formula & space group & system & theory & remark & result & experimental value \\
\hline
cubic HgTe & - & - & PBE & - & volume per atom 37 Å3/atom & volume = 33.50 Å³/atom (diffraction) \\
CoFe2MnNi8 & #25 & [010] axis strained uniaxially by +2.4% & PET-OMat-S (machine-learned potential) & - & strain energy Es 3.261 meV/atom; uniaxial stress σ (positive in tension) 4.020 GPa & - \\
CuGaSn & #107 & - & PBEsol & - & crystal density 7.780 g/cm3; ⟨dNN⟩ 2.701 Å; a-axis lattice constant 3.047 Å; unit cell dimension c 11.59 Å; average distance from the Ga site to its 13 nearest neighbors 2.994 Å & - \\
SnHfSi2Se8 & Pmmm & - & SevenNet-0 (machine-learned potential) & doubtful: it relaxed to a cell whose proportions differ from the given one's by over 8% & frequency of the lowest Γ-point optical mode (negative values denote imaginary frequencies) -170.5 cm^-1 & - \\
CoNiPt2Si4 & #6 & under biaxial strain of -3% in the (010) plane & r2SCAN & - & a-axis lattice constant 5.119 Å; length of lattice vector b 3.585 Å; unit cell dimension c 5.687 Å; crystal density 9.868 g/cm3; ⟨dNN⟩ 2.306 Å; shortest Pt–neighbor distance in the first coordination shell 2.410 Å & - \\
LaNaS2 & #166 & - & PBEsol & - & calculated band-gap energy 2.4 eV & - \\
Ba2ZrSnO6 & P4/mmm & - & r2SCAN & - & calculated band-gap energy 3.0 eV & BaZr0.5Sn0.5O3 (alloy, Pm-3m): band gap = 4.2 eV (UV-vis diffuse reflectance at room temperature) \\
CuInIr4O8 & F-43m & -1.2% uniaxial strain along [110] & PBE & - & crystal density 10.16 g/cm3; ⟨dNN⟩ 2.097 Å; shortest Ir–neighbor distance in the first coordination shell 2.078 Å; longest Ir–neighbour distance in the first coordination sphere 2.095 Å; mean transverse strain ε_trans 0.474 % & - \\
Cd2Te3Zn & #44 & - & bond-order (force field) & - & volume per atom 32 Å3/atom & - \\
AsGeSe & - & free-standing 2D crystal, uniaxial strain of +2% in the sheet plane, transverse to the shortest primitive vector, no Poisson relaxation & PBE & - & frequency of the lowest Γ-point optical mode (negative values denote imaginary frequencies) 27.76 cm^-1 & - \\
BrOV & - & free-standing 2D crystal, biaxial in-plane strain ε = +0.75% & HSE06 & - & calculated band-gap energy 2.5 eV & - \\
Ga2NP & #160 & - & PBEsol & - & enthalpy of formation -0.2 eV/atom & - \\
beta-GaN & - & - & PBE & - & volume per atom 12 Å3/atom & GaN (P63mc): volume = 11.52 Å³/atom (diffraction) \\
CrReS6 & #83 & - & PBE & - & mean density of states in a window of roughly ±0.2 eV centred on EF 0.452 states/eV per atom & - \\
Co3La2MnSi4 & #115 & - & PBE & - & net magnetization 0.1 μB/atom & - \\
Al2PAs & P3m1 & +3% uniaxial strain along [0001] & r²SCAN+D3(BJ) & - & average electronic part of the relative permittivity 7.773 & - \\
O8Si3Ti & #42 & - & PBE & - & calculated band-gap energy 4.2 eV & - \\
rock-salt CSi & #225 & - & PBE+D3(BJ) & - & mean density of states in a window of roughly ±0.2 eV centred on EF 0.159 states/eV per atom; mean Fermi speed 4.986 10⁵ m/s & - \\
Ca2MnO5V & #46 & - & PBE+U & - & largest on-site spin moment 4.100 μB & - \\
ScInN2 & R-3m & -3.6% biaxial strain in the (0001) plane, other dimensions held & PET-OMat-S (machine-learned potential) & - & frequency of the lowest Γ-point optical mode (negative values denote imaginary frequencies) 152.2 cm^-1 & - \\
Cr4P3V & #140 & - & PBE & - & volume per atom 12 Å3/atom & - \\
LaCu2Si2 & I4/mmm & - & PBE+SOC & - & mean density of states in a window of roughly ±0.2 eV centred on EF 0.278 states/eV per atom & - \\
Co6NiPt & #187 & [11-20] axis strained uniaxially by +2% & PBEsol & - & mean density of states in a window of roughly ±0.2 eV centred on EF 0.702 states/eV per atom; spin polarization around the Fermi energy -51.39 %; largest on-site spin moment 1.697 μB; strain energy Es 3.486 meV/atom; uniaxial stress σ (positive in tension) 4.946 GPa & - \\
Ag2AuPd2 & #41 & - & PBEsol & - & volume per atom 18 Å3/atom & - \\